Calculated properties

According to LDA, IrBiTe [P213] has a calculated Eg^dir of 0.846 eV.
At the HSE06 level, ZrOTe [P4/nmm] shows a calculated Eg^dir of 1.629 eV.
At the B3LYP+SOC level, orthorhombic Lu₂O₃ (lutetia) [Pnma, No. 62] (fixed Y₂O₃ cell) shows a calculated Eg^dir of 5.012 eV. Experiment gives unstrained Lu2O3 (Ia-3) a band gap of 5.5 eV.
According to HSE06@PBE, tetragonal YGaN₂ [P4̄m2, No. 115] has a calculated Eg^dir of 2.870 eV.
According to r2SCAN0, trigonal MgZn₃Se₂Te₂ [P3m1, No. 156] (at 2 GPa) has a calculated Eg^dir of 2.756 eV.
At the B1WC level, In3GaP4 [P3m1] shows a calculated Eg^dir of 1.311 eV. Measurements on In0.75Ga0.25P (P63mc) find a band gap of 1.6 eV (nanostructure, 10 K, photoluminescence assigned to band-to-band emission).
According to r2SCAN0, Mg4SSe2Te [P-4m2] (+1.6% uniaxial strain along [110], other dimensions held) has a calculated Eg^dir of 3.924 eV.
According to r2SCAN+D3(BJ)-ATM, monoclinic GaNbO₄ (gallium niobate) [C2/m, No. 12] (+1.5% (001) biaxial strain, out-of-plane dimension fixed) has a calculated Eg^dir of 4.210 eV.
At the HSE06 level, Ba2AuN [R3m] shows a calculated Eg^dir of 1.415 eV.
At the rev-vdW-DF2 level, tetragonal Cs₂Ca₂SbBi [P4mm, No. 99] shows a calculated Eg^dir of 1.378 eV.
At the HISS level, monoclinic PoCl [C2/m, No. 12] (ε_biax = +1.5% in the (001) plane) shows a calculated Eg^dir of 1.242 eV.
At the LDA+SOC level, orthorhombic LiCd₂InSe₂S₂ [Fmm2, No. 42] shows a calculated Eg^dir of 1.047 eV.
At the PBEsol0 level, InN [F-43m] (+1.2% uniaxial strain along [111]) shows a calculated Eg^dir of 0.982 eV. As measured, unstrained InN (zincblende, F-43m) has a band gap of 0.61 eV (direct).
According to revPBE0+SOC, rhombohedral MgTiF₆ (magnesium hexafluorotitanate) [R3̄, No. 148] has a calculated Eg^dir of 7.657 eV.
At the r2SCAN+D4 level, orthorhombic In₂GaAlAs₄ [Amm2, No. 38] shows a calculated Eg^dir of 0.605 eV.
According to LMBJ, MgZn2O3 [P3m1] (+4.5% biaxial strain in the (0001) plane, other dimensions held) has a calculated Eg^dir of 3.079 eV. Measurements on MgZn2O3 (alloy, P63mc) find a band gap of 3.99 eV (film, optical transmission).